Simulation summary

TaMoC₂ in P-6m2, strained +6.75% in shear between [0001] and [11-20]
functional: HSE06
theoretical band gap: 0.00 eV

C₆H₇N₃O₃ in P2₁/c, ε_biax = +0.8% in the (001) plane
functional: r2SCAN+D3(BJ)
remark: doubtful
mean electron effective mass: 4.71 electron masses

Pd₄Co₄Si₃Ge in I4mm, in the unit cell of Pd₄Pt₄Si₃Ge
functional: PBEsol
elastic constant C44: -24.13 GPa
largest spin moment on one atom: 0.188 μB

YTaO₄ in P-4m2, at p = 5 GPa
functional: GLLB-SC
remark: doubtful
mean electron effective mass: 1.06 electron masses

Ta₂MoWSi₂C₆ in Cm, ε_biax = +2.4% in the (001) plane
functional: vdW-DF3-opt2
density of states within about 0.4 eV of the Fermi level: 0.436 states/eV per atom

UPdSb2 in P4/nmm
functional: PBEsol
lattice constant a: 4.304 Å
lattice constant c: 9.435 Å
density: 11.17 g/cm³
mean distance to the nearest neighbour: 2.910 Å

Ga₅P₂As₂Sb in C2
functional: MACE-MPA-0 (machine-learned potential)
remark: without LO-TO splitting
highest zone-center phonon frequency: 340 cm⁻¹

CdPd₅Zn₂ in P4₂/mmc
functional: r2SCAN
formation energy: -0.43 eV per atom

tetragonal SrHfO3 in I4/mcm, -1.5% uniaxial strain along [110]
functional: HSE06+BSE
binding energy of the lowest direct exciton: 0.518 eV
refractive index at 589 nm with excitons: 2.133

Y4CuO7 in C2/m
functional: r2SCAN
lattice constant a: 12.50 Å
lattice constant b: 3.847 Å
lattice constant c: 8.885 Å
density: 5.710 g/cm³
mean distance to the nearest neighbour: 2.111 Å
β of the conventional cell: 133.7 °

Zn₂Si₂P₃As in C2
functional: LDA
theoretical band gap: 1.15 eV

Lu2Co3NiSi4 in Ibam, Ibam order with 25% unlike pairs
functional: PET-OMat-S (machine-learned potential)
volume: 14.3 Å³ per atom

CaIrO₃ in P6₃22
functional: r2SCAN
density of states within about 0.2 eV of the Fermi level: 0.546 states/eV per atom

ordered CdS₀.₈Se₀.₂ in I4/m, under uniaxial strain of +1% in the [001] direction
functional: vdW-DF-C09
energy relative to the unstrained cell: 0.797 meV/atom
uniaxial stress, positive in tension: 1.243 GPa

Zr₂N₂Te in P-3m1
functional: BLYP
theoretical band gap: 0.00 eV

TiZrSe2Te2 in C2/m
functional: r2SCAN+D3(BJ)
bulk modulus: 30 GPa

MnNi₂ in Immm
functional: BEEF-vdW
remark: not the ground state; doubtful: it relaxed to a cell whose proportions differ from the given one's by over 8%
density of states within about 0.2 eV of the Fermi level: 1.540 states/eV per atom
mean Fermi velocity: 1.904 10⁵ m/s
spin polarisation near the Fermi level: -8.04 %
largest spin moment on one atom: 3.305 μB

W₈Pt in I4/mmm
functional: r2SCAN
volume: 16.0 Å³ per atom

MgZn5Se2Te4 in P3m1, +1.2% biaxial strain in the (0001) plane
functional: HSE06
strain normal to the (0001) plane: -0.692 %

C15 ZrFe₂
functional: PBEsol
net magnetic moment: 0.97 μB per atom
experiment: saturation moment per atom = 1.047 μB (4.2 K, saturation magnetization)

Pt₅Cu in P-6m2
functional: HSE06
volume: 14.8 Å³ per atom

GeHfO₃ in Pm-3m, at p = 12 GPa
functional: HSE06+BSE
refractive index at 589 nm with excitons: 2.953

CuAlS2 in P42/m, on the lattice of CuAlSe2
functional: SCAN
hole mass (harmonic mean over directions): 1.535 m_e
experiment: unstrained CuAlS2 (I-42d): hole mass = 1.1 m_e (single crystal, heavy holes, topmost valence band V1, from exciton translation mass 1.0-1.3, exciton reflectivity analysis)

RhPt₅ in Cmmm
functional: HSEsol
density of states within about 0.2 eV of the Fermi level: 1.333 states/eV per atom
shear modulus (Hill average): 37.80 GPa
Young's modulus (Hill average): 108.9 GPa
Poisson's ratio (Hill average): 0.440
longitudinal speed of sound in a polycrystal: 4.156 km/s
transverse speed of sound in a polycrystal: 1.356 km/s